DFT results

When Ge$_2$Si$_4$TaTi$_2$ (C222, #21) is calculated with optPBE-vdW, the formation energy is -0.36 eV/atom.
We ran HSE on Cd$_2$HgS$_4$Sn (Pmm2, #25) (keeping the Cd$_2$HgZnS$_4$ lattice) and found that its calculated band gap is 1.37 eV.
We ran HSE on ScHfN (P-6m2) and found that its lowest optical phonon at the zone centre (negative if imaginary) is 52.34 cm⁻¹.
We ran GGA-PBEsol on ZnScGaS3Te (P1) (remark: doubtful) and found that its electron effective mass is 1.20 m_e.
We ran HSE on AsCHfTi (P$\bar{6}$m2, #187) and found that its density of states within about 0.2 eV of the Fermi level is 0.483 states/eV per atom.
We ran GGA-PBEsol on As$_4$Ba$_2$Mg$_2$Sr (C2/m, #12) and found that its volume is 27.6 Å³/atom.
We ran GGA-PBEsol on Cu2HgGeSSe3 (Cm) and found that its bulk modulus is 69 GPa.
When Bi$_2$InTl (I$\bar{4}$2d, #122) is calculated with r²SCAN, the lowest optical phonon at the zone centre (negative if imaginary) is 10.14 cm⁻¹.
We ran PET-MAD-S 1.6 (machine-learned potential) on AlMg$_6$Sn (P4/mmm, #123) (remark: without LO-TO splitting) and found that its highest zone-center phonon is 266 cm-1.
When Al$_2$CuIr (Cmme, #67) is calculated with LDA, the volume is 12.9 Å³/atom.
We ran r²SCAN on MgZn4Se2Te3 (R3m) and found that its volume is 27.0 Å³/atom.
We ran GGA-PBEsol on CaHg$_2$Sb$_2$ (P$\bar{3}$m1, #164) and found that its density is 8.043 g/cm³, its mean distance to the nearest neighbour is 2.924 Å, its lattice constant a is 4.700 Å, its lattice constant c is 7.390 Å and its mean distance from the Hg site to its 4 nearest neighbours is 2.896 Å.
We ran PET-OMAD-S (machine-learned potential) on Ge$_2$Nb (I4/mmm, #139) and found that its formation energy is -0.36 eV/atom. Measurements on Ge2Nb (hexagonal, P6222) find a formation enthalpy of -87.1 kJ/mol, or -0.301 eV/atom (298 K, derived from disproportionation temperature and thermodynamic data).
We ran HSE on Ba4P2O (Cmce) (+1% biaxial strain in the (001) plane) and found that its calculated smallest direct gap is 1.591 eV, its energy relative to the unstrained cell is 1.202 meV/atom and its mean in-plane stress, positive in tension is 0.600 GPa.
We ran PET-OMat-S (machine-learned potential) on Ag$_2$Al$_3$Cu (P$\bar{3}$m1, #164) and found that its volume is 15.6 Å³/atom.
When SrCr2C2 (I4/mmm) (+1% biaxial strain in the (001) plane) is calculated with N12, the volume is 13.7 Å³/atom.
We ran GGA-PBEsol on AlN$_4$Sc$_3$ (R$\bar{3}$m, #166) and found that its calculated smallest direct gap is 1.424 eV.
When Mo6Sn2O (Fm-3m) is calculated with HSE, the calculated band gap is 0.00 eV.
We ran optB88-vdW on BiNbO$_4$ (C2, #5) and found that its volume is 15.7 Å³/atom. Experimentally, BiNbO4 (P-1) has a volume of 13.55 Å³/atom (diffraction).
We ran HSE on Ti$_4$Zn (I4/mmm, #139) (biaxially strained by +2.4% in the (100) plane) and found that its lowest optical phonon at the zone centre (negative if imaginary) is 141.9 cm⁻¹.
We ran r²SCAN on Cl$_6$K$_2$RbSc (R$\bar{3}$, #148) (remark: without LO-TO splitting) and found that its highest zone-center phonon is 282 cm-1.
When O$_6$PbSe$_2$ (P2$_1$/c, #14) is calculated with GGA-PBEsol, the formation energy is -0.83 eV/atom.
When BrCa$_4$ClH$_6$ (C2/m, #12) (biaxially strained by +1.5% in the (010) plane) is calculated with DD-RSH-CAM, the calculated smallest direct gap is 3.600 eV.
We ran r²SCAN on Ca2MnN2 (C2/m) (remark: not the ground state; doubtful: the cell isn't fully relaxed) and found that its formation energy is -0.90 eV/atom.